At the strained cells' levels (r2SCAN, without spin-orbit coupling) level, HgIn$_{2}$Te$_{4}$ in P$\bar{4}$2c (temperature: 600, bands: hse06, carriers: holes, doping: 19) shows a holes' deformation potential of 1.5 eV.
According to HSE06 hybrid DFT, GeTe in P63mc has a calculated least direct gap of 1.12 eV.
According to r2SCAN meta-GGA, ZrNH in Pnma has a volume of 9.2 Å³/atom.
According to r2SCAN meta-GGA, CaLaSiI$_{3}$ in P$\bar{3}$m1 has a width of the clear window above the lowest plasmon of 0.00 eV, a width of the hyperbolic range of photon energy of 0.73 eV, a chroma C* of 5, a lightness L* of 45, a redness a* of 2 and a yellowness b* of -4.
At the HSE06 hybrid DFT level, AgIrS$_{2}$ in R$\bar{3}$m shows a magnetic moment of 0.00 μB/atom.
According to HSE06 hybrid DFT, Ac2O3 in Cmcm has a calculated least direct gap of 4.79 eV and a calculated band gap with spin-orbit coupling of 4.57 eV.
According to r2SCAN meta-GGA, the (211) face of Tl$_{2}$GaGe$_{2}$Si$_{2}$BO$_{12}$ in I$\bar{4}$ (remark: perhaps lowered by a distortion) has a surface energy of 1.06 J/m2.
At the r2SCAN meta-GGA level, CsSrBi in P4/nmm shows a formation energy of -0.91 eV/atom.
According to r2SCAN meta-GGA, the (112) face of NbGa$_{2}$Al in I4/mmm has a work function of 4.23 eV.
According to linear response in r2SCAN, Ti$_{2}$NbCN$_{2}$ in P6$_{3}$mc has an electron-phonon coupling λ of 0.85.
According to r2SCAN meta-GGA, Sr$_{5}$La$_{19}$Bi$_{3}$S$_{29}$ in P1 has a density of 5.40 g/cm³, an energy above competing phases of 43 meV/atom and a cohesive energy of 5.49 eV/atom.
At the Boltzmann equation in PET-MAD, on a structure that the potential relaxed and DFT didn't, with K's mass set to 85.5 level, KAl$_{3}$SnP$_{4}$ in P3m1 (temperature: 300, mass of: K, mass: 85.5) shows a share of the lattice thermal conductivity that is tunnelling between modes at 300 K by the Boltzmann equation in a learned potential, with one element's mass changed of 1.05 %, a share of the heat-carrying phonons' scattering that is by four-phonon collisions at 300 K by the Boltzmann equation in a learned potential, with one element's mass changed of 10.0 %, a free path beyond which half of the heat is carried at 300 K by the Boltzmann equation in a learned potential, with one element's mass changed of 22.2 nm, a lattice thermal conductivity along a at 300 K by the Boltzmann equation in a learned potential, with one element's mass changed of 11.73 W/(m K), a lattice thermal conductivity along b at 300 K by the Boltzmann equation in a learned potential, with one element's mass changed of 11.73 W/(m K) and a lattice thermal conductivity along c at 300 K by the Boltzmann equation in a learned potential, with one element's mass changed of 2.25 W/(m K).
At the r2SCAN+U, with HSE06's ε∞ level, Na$_{3}$Li$_{3}$Fe$_{3}$(PO$_{4}$)$_{4}$ in I2$_{1}$3 shows a highest vibration at Γ, with the longitudinal shift of 1138 cm⁻¹ and a polar coupling factor 1/ε∞ − 1/ε0 of 0.297.
At the r2SCAN meta-GGA level, PtSe in P42/m (temperature: 300) shows a lattice thermal conductivity in its best direction at 300 K by the Boltzmann equation in r2SCAN of 18.12 W/(m K), a mean lattice thermal conductivity with one isotope of each element at 300 K by the Boltzmann equation in r2SCAN of 17.20 W/(m K), a share of the heat-carrying phonons' scattering that is by four-phonon collisions in r2SCAN at 300 K of 13 %, a free path beyond which half of the heat is carried at 300 K by the Boltzmann equation in r2SCAN of 207.4 nm, a lattice thermal conductivity along a at 300 K by the Boltzmann equation in r2SCAN of 18.12 W/(m K) and a lattice thermal conductivity along b at 300 K by the Boltzmann equation in r2SCAN of 18.12 W/(m K).
According to r2SCAN meta-GGA, the (110) face of Ru$_{5}$Si$_{3}$ in P4/mmm has a surface energy of 2.05 J/m2.
According to r2SCAN+rVV10, Ba$_{3}$Mo$_{4}$O$_{12}$ in Im$\bar{3}$m has a shear modulus of 118 GPa and a Young's modulus of 294 GPa.
According to r2SCAN meta-GGA, Ni$_{5}$Al$_{6}$O$_{14}$ in P$\bar{1}$ has a bulk modulus of 211 GPa.
According to HSE06 hybrid DFT, HgAs$_{2}$ in P4$_{3}$2$_{1}$2 has a calculated band gap of 0.86 eV.
At the HSE06 hybrid DFT level, Lu2NiB3C3Bi in R3 shows a calculated least direct gap of 0.83 eV.
According to r2SCAN meta-GGA, Sn$_{3}$Te$_{2}$Se in Pnma has a volume of 32.0 Å³/atom.
According to r2SCAN, from the Fermi surface, LuY$_{2}$Au$_{6}$ in I4/mmm has a mean plasma frequency of 4.75 eV.
According to r2SCAN meta-GGA, chalcopyrite AgGaTe$_{2}$ has a formation energy of -0.34 eV/atom. In the lab, it shows a formation enthalpy of -140.2 kJ/mol.
At the r2SCAN+rVV10 level, AgCd$_{2}$GaTe$_{4}$ in I$\bar{4}$2m (temperature: 300) shows a lattice thermal conductivity along c at 300 K by the Boltzmann equation in r2SCAN of 2.10 W/(m K).
According to GGA-PBEsol, Sr$_{4}$Pt$_{5}$Cd in C2/m has a magnetic moment of 0.00 μB/atom.
According to r2SCAN+rVV10, PbBi2Te4 in C2/c has a bulk modulus of 27 GPa. In the lab, PbBi2Te4 (R-3m) shows a bulk modulus of 41.5 GPa (powder, synchrotron X-ray diffraction in a diamond anvil cell).
According to r2SCAN meta-GGA, CuHg$_{2}$AlTe$_{4}$ in Pmn2$_{1}$ has a density of 6.67 g/cm³, an energy above competing phases of 9 meV/atom and a cohesive energy of 2.49 eV/atom.
According to r2SCAN+rVV10, WBSe3 in R3m has a volume of 18.9 Å³/atom.
At the HSE06 hybrid DFT level, TaOI$_{3}$ in C2/m shows a calculated band gap of 1.77 eV.
At the HSE06 hybrid DFT level, Al$_{3}$BC in P6$_{3}$/mmc shows a complexity factor of the electrons in HSE06 of 3.8, an electron mass in HSE06, in the lightest direction of 0.22 mₑ, an electron mass in HSE06, in the heaviest direction of 0.44 mₑ, a least vertical distance from the electrons' band to the next, near its edge, in HSE06 of 0.30 eV, an assured complexity factor of the electrons in HSE06 of 3.8 and an assured density-of-states mass of the electrons in HSE06 of 0.65 mₑ.
According to r2SCAN meta-GGA, Ba$_{8}$Bi$_{10}$O$_{27}$ in R$\bar{3}$ has a shear modulus of 46 GPa and a Young's modulus of 119 GPa.
According to r2SCAN meta-GGA, cubic Y$_{2}$O$_{3}$ (temperature: 300) has a lattice thermal conductivity in its best direction at 300 K by the Boltzmann equation in r2SCAN of 13.30 W/(m K), a mean lattice thermal conductivity with one isotope of each element at 300 K by the Boltzmann equation in r2SCAN of 13.38 W/(m K), a share of the heat-carrying phonons' scattering that is by four-phonon collisions at 300 K by the Boltzmann equation in r2SCAN of 1.9 %, a free path beyond which half of the heat is carried at 300 K by the Boltzmann equation in r2SCAN of 131.7 nm, a lattice thermal conductivity along a at 300 K by the Boltzmann equation in r2SCAN of 13.30 W/(m K) and a lattice thermal conductivity along b at 300 K by the Boltzmann equation in r2SCAN of 13.30 W/(m K). When Y2O3 (Ia-3) is measured, the thermal conductivity is 13 W/(m K) (ceramic, 298 K, laser flash).
According to HSE06 hybrid DFT, monoclinic AlNbO$_{4}$ has a calculated least direct gap of 5.37 eV and a calculated band gap with spin-orbit coupling of 5.12 eV.